CdLa4OS6 (space group No. 186) by r2SCAN → modulus of rigidity (Hill average) 31.36 GPa, Young's modulus (Voigt–Reuss–Hill average) 82.38 GPa, elastic stiffness c11 116.4 GPa, elastic stiffness c12 56.75 GPa, elastic stiffness c13 45.91 GPa
ZnPbPAs (space group I212121) by PET-OMAD-S (machine-learned potential) → modulus of rigidity (Hill average) 21.59 GPa, Young's modulus (Voigt–Reuss–Hill average) 57.48 GPa, Poisson's ratio (Hill) 0.331, longitudinal wave speed cL in a polycrystal 3.677 km/s, transverse sound velocity vt of the polycrystalline aggregate 1.847 km/s, elastic Debye temperature θD 211.4 K
CuFPSn (space group No. 123) by PET-MAD-S 1.6 (machine-learned potential) → modulus of rigidity (Hill average) 35.16 GPa, Young's modulus (Voigt–Reuss–Hill average) 90.82 GPa, elastic stiffness c11 96.99 GPa, elastic stiffness c12 38.82 GPa, elastic stiffness c13 34.11 GPa, elastic stiffness c33 320.1 GPa
SeTeZn2 (space group No. 160) by MACE-MPA-0 (machine-learned potential) → modulus of rigidity (Hill average) 22.08 GPa, Young's modulus (Voigt–Reuss–Hill average) 57.53 GPa, elastic stiffness c11 84.74 GPa, elastic stiffness c12 34.98 GPa, elastic stiffness c13 27.35 GPa, elastic stiffness c33 89.16 GPa
Ti3W2Al11 intermetallic (space group No. 99) by EAM (force field) → modulus of rigidity (Hill average) 25.88 GPa, Young's modulus (Voigt–Reuss–Hill average) 69.87 GPa, elastic stiffness c11 108.6 GPa, elastic stiffness c12 76.41 GPa, elastic stiffness c13 63.38 GPa, elastic stiffness c33 86.38 GPa
InGa3Al3N7 (indium gallium aluminum nitride) (space group No. 8) by PET-OMAD-S (machine-learned potential) → modulus of rigidity (Hill average) 92.98 GPa, Young's modulus (Voigt–Reuss–Hill average) 237.5 GPa, Poisson's ratio (Hill) 0.277, Vickers hardness (empirical model) 14.04 GPa, longitudinal wave speed cL in a polycrystal 7.628 km/s, transverse sound velocity vt of the polycrystalline aggregate 4.234 km/s
CaO3Si (space group No. 221), lattice fixed to that of PbSiO3 by revPBE → modulus of rigidity (Hill average) 101.6 GPa, Young's modulus (Voigt–Reuss–Hill average) 236.3 GPa, elastic stiffness c11 183.2 GPa, elastic stiffness c12 83.39 GPa, elastic stiffness c44 163.1 GPa
InGaSe2 (space group P-6m2) by MACE-MPA-0+D3(BJ) (machine-learned potential) → modulus of rigidity (Hill average) 17.75 GPa, Young's modulus (Voigt–Reuss–Hill average) 44.73 GPa, elastic stiffness c11 75.94 GPa, elastic stiffness c12 28.36 GPa, elastic stiffness c13 10.94 GPa, elastic stiffness c33 44.00 GPa
hexagonal diamond Si by MACE-MPA-0 (machine-learned potential) → modulus of rigidity (Hill average) 53.12 GPa, Young's modulus (Voigt–Reuss–Hill average) 132.3 GPa, elastic stiffness c11 158.6 GPa, elastic stiffness c12 58.15 GPa, elastic stiffness c13 32.42 GPa, elastic stiffness c33 216.9 GPa [experiment: Si (Fd-3m): shear modulus = 64.5 GPa, Young's modulus = 170 GPa (single crystal, LSI chip)]
Ga4Se3Te (space group No. 164), P-3m1 configuration, 17% heteroatomic pairs by PET-OMAD-S+D3(BJ) (machine-learned potential) → modulus of rigidity (Hill average) 21.56 GPa, Young's modulus (Voigt–Reuss–Hill average) 54.41 GPa, elastic stiffness c11 88.61 GPa, elastic stiffness c12 26.69 GPa, elastic stiffness c13 15.04 GPa, elastic stiffness c33 60.82 GPa
awaruite (FeNi3) by PET-OMat-S (machine-learned potential) → modulus of rigidity (Hill average) 95.16 GPa, Young's modulus (Voigt–Reuss–Hill average) 238.5 GPa, elastic stiffness c11 237.9 GPa, elastic stiffness c12 122.8 GPa, elastic stiffness c44 133.3 GPa [experiment: C11 = 246 GPa (298 K), C12 = 148 GPa (298 K), C44 = 123 GPa (rectangular parallelepiped resonance)]
Sc3AlO6 (space group R3) by MACE-MPA-0 (machine-learned potential) → modulus of rigidity (Hill average) 89.81 GPa, Young's modulus (Voigt–Reuss–Hill average) 230.6 GPa, elastic stiffness c11 320.8 GPa, elastic stiffness c12 142.5 GPa, elastic stiffness c13 104.3 GPa, elastic stiffness c33 270.1 GPa
Fe3Cu5 intermetallic (space group No. 25) by EAM (force field) → modulus of rigidity (Hill average) 38.14 GPa, Young's modulus (Voigt–Reuss–Hill average) 104.6 GPa
zinc-blende InP by GFN1-xTB (tight binding) → modulus of rigidity (Hill average) 26.00 GPa, Young's modulus (Voigt–Reuss–Hill average) 69.19 GPa, elastic stiffness c11 91.42 GPa, elastic stiffness c12 56.31 GPa, elastic stiffness c44 33.84 GPa, Poisson's ratio (Hill) 0.331 [experiment: shear modulus = 36.5 GPa (zincblende, isotropic polycrystal average), Young's modulus = 89 GPa, C11 = 102.2 GPa (single crystal, 298 K), C12 = 57.6 GPa (single crystal, 298 K), C44 = 44.2 GPa (zinc-blende, single crystal, 298 K, average of three measurements, ultrasound velocity), Poisson's ratio = 0.369 (zincblende, 300 K, stress and strain within {111} plane; derived from measured elastic constants, ultrasonic wave velocity)]
AgAuY2O4 (silver gold yttrium oxide) (space group No. 187) by PBEsol → modulus of rigidity (Hill average) 29.63 GPa, Young's modulus (Voigt–Reuss–Hill average) 82.20 GPa, elastic stiffness c11 176.9 GPa, elastic stiffness c12 65.73 GPa, elastic stiffness c13 91.54 GPa
Co2HfV2 intermetallic (space group No. 139) by MACE-MPA-0 (machine-learned potential) → modulus of rigidity (Hill average) 35.48 GPa, Young's modulus (Voigt–Reuss–Hill average) 98.29 GPa, elastic stiffness c11 164.1 GPa, elastic stiffness c12 132.3 GPa, elastic stiffness c13 125.4 GPa, elastic stiffness c33 189.2 GPa
CdZnSc4O8 (space group F-43m) by SevenNet-l3i5 (machine-learned potential) → modulus of rigidity (Hill average) 56.78 GPa, Young's modulus (Voigt–Reuss–Hill average) 150.0 GPa, elastic stiffness c11 193.7 GPa, elastic stiffness c12 112.1 GPa, elastic stiffness c44 70.82 GPa, Poisson's ratio (Hill) 0.321
RbGaF4 (space group I-4m2) by PET-MAD-S 1.6 (machine-learned potential) → modulus of rigidity (Hill average) 11.73 GPa, Young's modulus (Voigt–Reuss–Hill average) 30.31 GPa, elastic stiffness c11 47.52 GPa, elastic stiffness c12 13.60 GPa, elastic stiffness c13 16.67 GPa, elastic stiffness c33 32.09 GPa
NbWCo4 intermetallic (space group No. 216) by MACE-MPA-0 (machine-learned potential) → modulus of rigidity (Hill average) 85.69 GPa, Young's modulus (Voigt–Reuss–Hill average) 229.6 GPa, elastic stiffness c11 345.2 GPa, elastic stiffness c12 185.6 GPa, elastic stiffness c44 89.87 GPa, Poisson's ratio (Hill) 0.340
wurtzite BeSe (space group No. 186) by GFN1-xTB (tight binding) → modulus of rigidity (Hill average) 69.37 GPa, Young's modulus (Voigt–Reuss–Hill average) 165.1 GPa, elastic stiffness c11 188.0 GPa, elastic stiffness c12 48.61 GPa, elastic stiffness c13 26.37 GPa, elastic stiffness c33 219.5 GPa
Al2InGaSe6 (aluminum indium gallium selenide) (space group No. 146) by SevenNet-0+D3(BJ) (machine-learned potential) → modulus of rigidity (Hill average) 19.34 GPa, Young's modulus (Voigt–Reuss–Hill average) 53.58 GPa, elastic stiffness c11 116.7 GPa, elastic stiffness c12 78.07 GPa, elastic stiffness c13 52.97 GPa, elastic stiffness c33 105.2 GPa
CdSc2O4 (cadmium scandium oxide) (space group No. 160) by MACE-MPA-0 (machine-learned potential) → modulus of rigidity (Hill average) 27.48 GPa, Young's modulus (Voigt–Reuss–Hill average) 75.62 GPa, elastic stiffness c11 187.0 GPa, elastic stiffness c12 119.3 GPa, elastic stiffness c13 47.31 GPa, elastic stiffness c33 145.4 GPa
Ba2MnVO6 (barium manganese vanadium oxide) (space group No. 123) by MACE-MPA-0 (machine-learned potential) → modulus of rigidity (Hill average) 75.46 GPa, Young's modulus (Voigt–Reuss–Hill average) 186.9 GPa, elastic stiffness c11 223.2 GPa, elastic stiffness c12 93.75 GPa, elastic stiffness c13 76.60 GPa, elastic stiffness c33 155.7 GPa
MnCu2 intermetallic (space group No. 62) by SevenNet-0 (machine-learned potential) (remark: doubtful: it relaxed to a cell whose proportions differ from the given one's by over 8%) → modulus of rigidity (Hill average) 19.01 GPa, Young's modulus (Voigt–Reuss–Hill average) 52.93 GPa